Calculated properties

Crystal	Functional	Formation energy per atom [eV per atom]	lab value
CoSn-type PbRh	SCAN	-0.08	formation enthalpy = -0.171 eV/atom (high-temperature direct synthesis calorimetry)